DFT results

Crystal & Space group & Case & Theory & Volume [Å³ per atom] & experiment \\
\hline
GeSi₅N₈ & R3̄m, rhombohedral & at 6 GPa & GFN1-xTB (tight binding) & 9.0 & - \\
SrTiPt₂Ga₂ & Imm2, orthorhombic & at 0.5 GPa & PET-OMAD-S (machine-learned potential) & 18.9 & - \\
Li2AuGe & F-43m & - & PBEsol+D3(BJ) & 13.9 & volume = 14.68 Å³/atom (diffraction) \\
Ru3Co & Pmm2 & - & BLYP & 13.7 & - \\
InN & P-6m2 & at 3 GPa & r²SCAN & 12.8 & InN (P63mc) at ambient pressure: volume = 15.39 Å³/atom (diffraction) \\
B1 AlN & - & -1.5% biaxial strain in the (110) plane & PBE & 8.2 & unstrained AlN (P63mc): volume = 10.43 Å³/atom (diffraction) \\
AuCu₂ & I4/mmm, tetragonal & +1% uniaxial strain along [110] & EAM (force field) & 13.5 & - \\
Fe2O3 & R-3c & - & PET-OMat-S (machine-learned potential) & 10.6 & volume = 10.06 Å³/atom (diffraction) \\
Sr₂HfZrO₆ & Fm3̄m, cubic & - & r²SCAN & 14.1 & - \\
Li₃Bi₂PS₆ & P3̄m1, trigonal & - & SevenNet-l3i5 (machine-learned potential) & 19.9 & - \\
Li₄Mn₂O₅ & Fddd, orthorhombic & - & PBE+U & 10.1 & - \\
orthorhombic GeSe & - & -1% biaxial strain in the (100) plane & LDA & 21.3 & unstrained GeSe (Pnma): volume = 22.57 Å³/atom (diffraction) \\
YSc₂Ga₂N₅ & R3m, rhombohedral & - & r²SCAN & 11.3 & - \\
delta-Pd₂Al₃ & - & - & PBEsol & 15.8 & - \\
CsO & F-43m & at 1 GPa & PBE & 33.7 & CsO (Immm) at ambient pressure: volume = 26.11 Å³/atom (diffraction) \\
CdHgSSe & P3m1, trigonal & -3% biaxial strain in the (0001) plane & WC & 26.0 & - \\